CuNpSbO in P4/nmm, tetragonal by r2SCAN meta-GGA → E_form -1.64 eV atom⁻¹
Zr6O3N in R32, R32 order with 50% unlike pairs by r2SCAN meta-GGA → E_form -2.16 eV atom⁻¹
Mg₂Si in Fm3̄m, cubic by HSE06 hybrid DFT → E_form -0.19 eV atom⁻¹ [expt.: formation enthalpy -67 kJ/mol, or -0.23 eV/atom]
ordered Cs₀.₂Na₀.₈Cl in Immm, orthorhombic by HSE06 hybrid DFT → E_form -1.90 eV atom⁻¹
CBr₃F₃Ge in C2/m, monoclinic by r2SCAN+D3(BJ) → E_form -1.28 eV atom⁻¹
MoTi₄Si₃ in Cmmm, orthorhombic by rMS-RPBEl (remark: doubtful: it includes the strain energy of another functional's geometry) → E_form -0.52 eV atom⁻¹
ordered Mg₀.₅Zn₀.₅LaGe in Immm, orthorhombic by PET-MAD-S 1.6 (machine-learned potential) → E_form -0.68 eV atom⁻¹
Pt₂VS₆ in R3̄, rhombohedral, FM by HSE06 hybrid DFT (remark: doubtful: it includes the strain energy of another functional's geometry) → E_form -0.55 eV atom⁻¹
Mg₂SrSb₂O₈ in R3̄, rhombohedral by mBEEF (remark: doubtful: it includes the strain energy of another functional's geometry) → E_form -2.21 eV atom⁻¹
Pd₂Se₃ in R3̄m, rhombohedral by r2SCAN+rVV10 → E_form -0.29 eV atom⁻¹
Ba2HfO4 in I4/mmm by RPA@r2SCAN → E_form -3.45 eV atom⁻¹
In₄N₂PSb in Amm2, orthorhombic by TM (remark: doubtful: it includes the strain energy of another functional's geometry) → E_form 0.20 eV atom⁻¹
Hg₄Mg₃Se₇ in R3m, rhombohedral, ordered, space group R3m, 14% unlike pairs by SevenNet-0 (machine-learned potential) → E_form -0.65 eV atom⁻¹
In₂AuNi₅ in I4/mmm, tetragonal by r2SCAN meta-GGA → E_form -0.03 eV atom⁻¹
WZr₂Te₆ in C2/m, monoclinic by HSE06 hybrid DFT (remark: doubtful: it includes the strain energy of another functional's geometry) → E_form -0.60 eV atom⁻¹
CoCu₄Ru₃ in Amm2, orthorhombic by r2SCAN meta-GGA → E_form 0.28 eV atom⁻¹
HAlSO5 in C2/c by PBEsol+D3(BJ) (remark: doubtful: it includes the strain energy of another functional's geometry) → E_form -2.02 eV atom⁻¹
ZnSnSrSb₂ in Cmc2₁, orthorhombic by PET-MAD-S 1.6 (machine-learned potential) → E_form -0.47 eV atom⁻¹
Ta₂SiC in P6₃/mmc, hexagonal by DFT (PBEsol) → E_form -0.61 eV atom⁻¹
CoHgS₂ in P6₃/mmc, hexagonal by MACE-MPA-0 (machine-learned potential) (remark: doubtful: it relaxed to a cell whose proportions differ from the given one's by over 8%) → E_form -0.24 eV atom⁻¹
CrTa4NbSi6 in P2/m by DFT-LDA (remark: doubtful: it includes the strain energy of another functional's geometry) → E_form 0.00 eV atom⁻¹
HfSn₂S₆, 2D sheet by MACE-MPA-0 (machine-learned potential) → E_form -0.75 eV atom⁻¹
Fe3As in P63/mmc by r2SCAN meta-GGA → E_form -0.03 eV atom⁻¹
ScBiCl₆ in R3̄, rhombohedral by HSE06 hybrid DFT → E_form -1.61 eV atom⁻¹
Cu2CdCl4 in I-42m by DFT-LDA (remark: doubtful: it includes the strain energy of another functional's geometry) → E_form -0.77 eV atom⁻¹
Ni₇Ti in P6̄m2, hexagonal by HSE06 hybrid DFT (remark: doubtful) → E_form -0.17 eV atom⁻¹
CuUAs₂ in P4/nmm, tetragonal by r2SCAN meta-GGA → E_form -0.68 eV atom⁻¹
Cu₇Co₅ in Cmmm, orthorhombic by r2SCAN meta-GGA → E_form 0.12 eV atom⁻¹
Be₂Mg₃Se₄Te in Imm2, orthorhombic by PET-OMAD-S (machine-learned potential) → E_form -0.90 eV atom⁻¹
Lu₆P₂SbAs₃ in Cm, monoclinic by PBEsol+SOC (remark: doubtful: it includes the strain energy of another functional's geometry) → E_form -1.41 eV atom⁻¹
NbTiSe₂Te₂ in P3m1, trigonal by rev-vdW-DF2 (remark: doubtful: it includes the strain energy of another functional's geometry) → E_form -0.77 eV atom⁻¹
Sn₃CuCo in P6₃mc, hexagonal by vdW-DF-C09 → E_form 0.01 eV atom⁻¹